Pt substituting for Pd in PdAl (space group P213) (1 in 16) was studied in DFT (LDA) (remark: doubtful: it includes the strain energy of another functional's geometry), where its ΔE_sub equals -0.3 eV.
A phosphorus-on-selenium substitution (PSe) (site 1 of 2) in 4Hb-tantalum diselenide (space group No. 194) (site fraction 1/24) was studied in HSE06+D3(BJ), where its density of electronic states g(E) within roughly 0.4 eV on either side of the Fermi level equals 0.420 states/eV per atom.
SrPbZnReO6 (space group No. 82) was studied in DFT-HSE06, where its magnetization M equals 0.1 μB per atom.
A neutral O vacancy (next to 1 Fe) in Sr2FeO3F (space group I4mm) (28-atom cell, from the pure elements) was studied in DFT-r2SCAN, where its energy of formation equals 5.3 eV.
Within r²SCAN+SOC, the (010) surface of Al5P4Sb (space group Cm) (5.9 Å film) (remark: doubtful: it includes the strain energy of another functional's geometry) is found to have a specific surface energy of 0.9 J m⁻².
Within rev-vdW-DF2, a neutral missing silicon atom (VSi) (14-fold site) in HfMoSi4 (space group No. 123) (24-atom host supercell) is found to have a density of electronic states g(E) within roughly 0.4 eV on either side of the Fermi level of 0.451 states/eV per atom.
Within DFT-HSE06, LuAuIn (space group No. 189) is found to have a density of electronic states g(E) within roughly 0.2 eV on either side of the Fermi level of 0.222 states/eV per atom.
A silver-on-tantalum substitution (AgTa) in L12 TaRh3 (site fraction 1/8) was studied in DFT-HSE06, where its ΔE_sub equals 4.2 eV.
Within DFT-HSE06, a (010) slab of FeIr3Zn2 (space group No. 65) (slab thickness = 12.7 Å) is found to have a density of electronic states g(E) within roughly 0.2 eV on either side of the Fermi level of 0.344 states/eV per atom, a spin polarization near the Fermi level of -4.04 % and a largest local magnetic moment (spin contribution) of 3.683 μ_B.
Within DFT-HSE06, a gold-on-yttrium substitution (AuY) in rocksalt yttrium nitride (space group No. 225) (site fraction 1/16) (remark: doubtful: it includes the strain energy of another functional's geometry) is found to have a ΔE_sub of 8.1 eV.
Within DFT-PBEsol, a (100) slab of UNi2P2 (space group No. 139) (slab thickness = 7.4 Å) is found to have a density of electronic states g(E) within roughly 0.2 eV on either side of the Fermi level of 1.419 states/eV per atom, a spin polarization near the Fermi level of 50.74 % and a largest local magnetic moment (spin contribution) of 2.112 μ_B.
Within DFT-r2SCAN, a neutral hydrogen interstitial defect (H_i) in ordered In0.5Ga0.5N (space group No. 7) (32-atom host supercell) is found to have a calculated max. energy gap near EF of 0.881 eV and a calculated gap between the highest occupied and lowest unoccupied levels of 0.000 eV. In experiments on In0.5Ga0.5N (alloy, wurtzite, P63mc), the band gap is 1.75 eV (film, 295 K, optical absorption).